formula, space group, system, method, remark, result, observed
B1 PbTe, -, uniaxial [110] strain of +0.75%, r2SCAN, without LO-TO splitting, highest phonon wavenumber at q = 0 (without LO–TO splitting) 21 cm-1, "unstrained PbTe (rocksalt, Fm-3m): highest zone-centre phonon 25.81 cm⁻¹ (single crystal, 100 K, inelastic neutron scattering)"
orthorhombic Ti₄Ni₃Cu, Pmmm, -, TPSS, -, N(E) within ~0.2 eV of E_F 1.381 states/eV per atom, -